[r2SCAN] Fe₂WSi [P4/mmm] (remark: With all its spins parallel, the crystal lies 108 meV per spin above this order in r2SCAN, which is far less than in the model. So its spins don't follow the model, and none of these values can be relied on): mean Fe spin magnetic moment including the spin polarization it induces = 1.89 μB
[r2SCAN+rVV10] CsPdCl₃ [Ibam]: electron effective mass for density of states calculations = 5.0 m_e, effective density of states in the conduction band at 300 K = 2.8e+20 cm⁻³, ΔE to next CB = 0.00 eV, effective hole mass = 8.3 m_e, hole DOS mass mdh = 6.3 m_e, effective density of states for holes at T = 300 K = 4e+20 cm⁻³
[r2SCAN+rVV10] C10H16N4O5 [C2/c]: volume per atom = 8.8 Å^3/atom
[r2SCAN] AcTcO₄Br [C2/m]: Tc-projected spin moment magnitude from a calculation with spin-orbit coupling = 0.40 μB
[r2SCAN+U] K₃LiMn₂Cl₉ [P-3m1]: ωp = 0.91 eV, rms electron group velocity at EF = 2.47 ×10⁵ m/s, product of electrical resistivity ρ and carrier mean free path λ = 152 ×10⁻¹⁶ Ω m², lowest plasma frequency ωp = 0.60 eV, plasma frequency along the direction where it is highest = 1.03 eV, ρ0λ along the best axis = 121 ×10⁻¹⁶ Ω m²
[r2SCAN] NbIr₄Zn₃ [P4/mmm]: volume per atom = 14.2 Å^3/atom
[r2SCAN] LaNiRhSnSb [P4/nmm]: elastic shear modulus = 36.9 GPa, E-modulus = 99.5 GPa, Poisson ratio = 0.35, crystal density = 8.57 g/cm^3, bulk modulus −V(∂P/∂V) = 109 GPa, universal anisotropy = 0.56
[r2SCAN] silicon dioxide (SiO₂) [P2₁3]: volume per atom = 14.9 Å^3/atom [experiment: volume 15.29 Å³/atom (diffraction)]
[r2SCAN] BaIn₄Ga₃ [P4/mmm]: average QTAIM atomic volume of Ba = 28.2 Å³, average QTAIM atomic volume of In = 26.6 Å³, average QTAIM atomic volume of Ga = 23.4 Å³
[r2SCAN] Mn4FeCo10Si5 [R-3m]: saturation magnetisation μ_0M_s = 1.39 T, spin polarization ratio at the Fermi level = 100 %
[HSE06] MgVF₅ [P2₁/c]: largest unsigned sphere-projected magnetic moment among vanadium sites = 1.50 μB
[r2SCAN shifted to the HSE06 gap] CsRbZrF₆ [P-31c]: direct absorption edge (α = 1 μm⁻¹) = 9.11 eV, computed absorption edge offset above Eg = 0.32 eV, direct absorption edge (α = 10 μm⁻¹) = 9.43 eV, α_direct at λ = 589 nm = 0.00 per μm, ideal solar cell efficiency η (thickness L = 0.5 μm, direct absorption) = 0.0 %
[r2SCAN] La₂Al₃Ge [R-3m]: volume per atom = 22.1 Å^3/atom
[r2SCAN] ordered In₁.₅Ga₄.₅Sn [Immm]: (ρλ)_max (worst transport axis) = 18.6 ×10⁻¹⁶ Ω m²
[r2SCAN+U] CsPu₂Br₆ [P-31m]: volume per atom = 44.8 Å^3/atom
[r2SCAN] Cr₂IrB₂ [Immm]: smallest boron–boron separation d_min = 1.74 Å, minimum iridium–boron bond distance d_min = 2.18 Å, minimum chromium–boron bond distance d_min = 2.36 Å
[r2SCAN] Sc₆CoRh₅ [Cmmm] (remark: metallic, and in good metals electrons carry most of the heat): K/μ = 2.18, speed of longitudinal sound waves = 5.65 km s⁻¹, vt = 3.01 km s⁻¹, Debye-averaged speed of sound = 3.36 km s⁻¹, characteristic Debye temperature Θ = 394 K, minimum lattice thermal conductivity = 1.0 W/m·K
[r2SCAN] Ti₅Sn₄ [P6₃/mcm]: formation energy per atom = -0.38 eV atom⁻¹
[r2SCAN] InGaSn5 [P4/mmm], 119Sn Mössbauer spectrum: site-averaged isomer shift δIS (CaSnO₃ or SnO₂ reference) = 2.87 mm/s
[r2SCAN+rVV10 shifted to the HSE06 gap] MgSc2Br6 [C2/m]: index of refraction at 25° to the a-axis for a wavelength of 589 nm = 2.03, refractive index along the b axis at 589 nm = 2.06, principal refractive index at 589 nm (axis inclined 43° to c) = 2.66
[r2SCAN+rVV10] C₁₇H₁₃CuN₃O₆ [C2]: second-order elastic constant C46 = 2.1 GPa
[r2SCAN+rVV10] LiScGeSe3 [P21/m]: computed minimum direct band gap = 1.29 eV
[r2SCAN] Cr2RhPt [Pmm2]: ωp = 3.87 eV, rms electron group velocity at EF = 3.34 ×10⁵ m/s, product of electrical resistivity ρ and carrier mean free path λ = 12.0 ×10⁻¹⁶ Ω m², lowest plasma frequency ωp = 3.67 eV, plasma frequency along the direction where it is highest = 3.99 eV, ρ0λ along the best axis = 11.4 ×10⁻¹⁶ Ω m²
[r2SCAN+rVV10] TiAsSe4 [C2/m]: wavelength at the reflectance minimum = 510 nm, R_min at the reflectivity dip = 32 %
[r2SCAN] Mg₃Pd₂AuIn₃ [P-62m]: Fermi-level density of states g(EF) in the presence of SOC = 0.23 per eV per atom
[r2SCAN] YScPtAu [F-43m]: volume per atom = 20.3 Å^3/atom
[r2SCAN+rVV10] Fr3Ag3Bi2 [R-3m]: E_above_hull = 22 meV per atom, crystal density = 7.52 g/cm^3, formation energy per atom including spin-orbit coupling = -0.279 eV atom⁻¹
[r2SCAN] YZrFe₂Ge₂C [Cm] (remark: metallic, and in good metals electrons carry most of the heat): K/μ = 1.66, speed of longitudinal sound waves = 5.87 km s⁻¹, vt = 3.40 km s⁻¹, Debye-averaged speed of sound = 3.77 km s⁻¹, characteristic Debye temperature Θ = 449 K, minimum lattice thermal conductivity = 1.1 W/m·K
[r2SCAN+rVV10] BaAtF [P4/nmm]: energy separation between the two highest valence bands = 0.00 eV
[r2SCAN] La₂MgCoSn [P4/mmm]: average QTAIM charge of La = 1.14 e, average QTAIM charge of Mg = 1.38 e, average QTAIM charge of Co = -1.96 e, average QTAIM charge of Sn = -1.70 e
[r2SCAN] K₅GaSn₂ [P2₁/m]: Eg (r2SCAN, no SOC) = 0.47 eV
[r2SCAN+rVV10] Ba₂Ni₂Ge [R-3m]: saturation magnetisation μ_0M_s = 0.085 T, spin polarization ratio at the Fermi level = 13 %